Simulation summary

Calculations on CoFeO2 [P3m1, No. 156] with GGA-PBE yield a net magnetic moment μ of 1.73 μB per atom.

Calculations on KTaO3 [Cmcm] with r2SCAN meta-GGA yield a mass per unit volume of 4.443 g/cc, a mean nearest-neighbour (NN) spacing of 2.028 Å, a lattice parameter a of 7.726 Å, a b of 8.992 Å, a c of 5.768 Å and a smallest separation between any tantalum atom and another atom of 1.784 Å. Experiment gives KTaO3 (cubic perovskite, Pm-3m) a density of 7.022 g/cm³ (calculated from crystal structure).

With GGA-PBE, we obtain for Sn2GeSiO8 [Cmmm, No. 65] (biaxially strained by +3% in the (001) plane) a computed bandgap energy of 0.82 eV.

Calculations on ZnCoO2 [P3m1, No. 156] with PET-OMat-S (machine-learned potential) (remark: not the ground state) yield a lowest zone-center optical phonon frequency (negative if imaginary) of 89.03 1/cm.

With DFT-LDA, we obtain for P3Sb [Pm, No. 6] a density of states within about 0.2 eV of the Fermi energy of 0.184 states/eV per atom, a polycrystalline shear modulus in the Voigt-Reuss-Hill approximation of 30.65 GPa, an E_Hill of 77.70 GPa, a VRH Poisson's ratio of 0.268, a longitudinal wave velocity of the polycrystalline aggregate of 4.634 km/s and a vt (polycrystal) of 2.610 km/s.

Calculations on potassium trifluoroferrate(II) [P4/mmm, No. 123] with GGA-PBEsol yield a mean atomic volume of 13.7 A^3/atom. In the lab, KFeF3 (Pm-3m) shows a volume of 13.98 Å³/atom (diffraction).

Calculations on CrCd2O4 [I4/mmm, No. 139] (at p = 10 GPa) with GGA-PBE yield a relative volume change of -5.527 %.

Calculations on wurtzite gallium monoarsenide (uniaxial strain ε = -1.6% along [1-100]) with GGA-PBEsol yield a mean ε_trans of 0.386 %.

With GFN1-xTB (tight binding), we obtain for zirconium disulphide [Pca21, No. 29] (uniaxial strain ε = +1.5% along [100]) an orientationally averaged effective hole mass (harmonic average) of 0.758 m0, an elastic strain energy of 1.217 meV per atom and a longitudinal stress in uniaxial tension (+) or compression (−) of 1.236 GPa.

With r²SCAN+D3(BJ)-ATM, we obtain for CsCl-type BiTh an E_f of -0.66 eV/atom.

With MACE-MPA-0 (machine-learned potential), we obtain for CaC2-type barium dioxide (biaxially strained by +1.6% in the (100) plane) a mean atomic volume of 17.7 A^3/atom. When unstrained BaO2 (I4/mmm) is measured, the volume is 16.52 Å³/atom (diffraction).

Calculations on a two-dimensional crystal of Mo3S5Te (in-plane εxx = εyy = +0.5%) with GGA-PBEsol yield an orientationally averaged effective hole mass (harmonic average) of 0.647 m0, an elastic strain energy of 0.599 meV per atom and an average in-plane stress σ2D (+ tensile, − compressive) of 0.776 N/m.

With PW91, we obtain for VTi2Hf2N5 [I4/mmm, No. 139] (at p = 4 GPa) a density of states within about 0.2 eV of the Fermi energy of 0.471 states/eV per atom.

With MACE-MPA-0 (machine-learned potential), we obtain for GaCuAsCl [I212121, No. 24] (remark: doubtful: it relaxed to a cell whose proportions differ from the given one's by over 8%) a mean atomic volume of 23.3 A^3/atom.

Calculations on NaMn2InTe4 [I-42m] with GGA-PBE yield a CBM effective mass of 0.93 m0.

With PBE+D3(BJ), we obtain for cubic diamond (carbon) a mean atomic volume of 5.7 A^3/atom. As measured, C (Fd-3m) has a volume of 5.67 Å³/atom (diffraction).

With DFT-LDA, we obtain for In2AlSc3N6 [P31m, No. 157] a computed bandgap energy of 1.66 eV.

Calculations on Sn4Ni5Co3Mo4 [P-43m, No. 215] with GGA-PBEsol yield a density of states within about 0.4 eV of the Fermi energy of 1.281 states/eV per atom.

With PET-OMat-S (machine-learned potential), we obtain for Al2CoTi [R-3m, No. 166] an E_f of -0.19 eV/atom.

Calculations on 2H-SnS2 [P-3m1] with PBE+D3(BJ) yield an εs of 15.3. When it is measured, the static permittivity is 17.8 (in the basal plane).

Calculations on L10 PtCo with MACE-MPA-0 (machine-learned potential) yield a mean atomic volume of 13.5 A^3/atom. In experiments on PtCo (P4/mmm), the volume is 13.34 Å³/atom (diffraction).

Calculations on NbTaCN [P3m1, No. 156] with optB88-vdW yield a computed bandgap energy of 0.00 eV.

With DFT-LDA, we obtain for Al6PAs3Sb2 [Pmm2, No. 25] an E_f of -0.34 eV/atom.

With PBE+D3(BJ), we obtain for BiVS4 [P-6m2] (-1.2% uniaxial strain along [1-100]) a net magnetic moment μ of 0.13 μB per atom.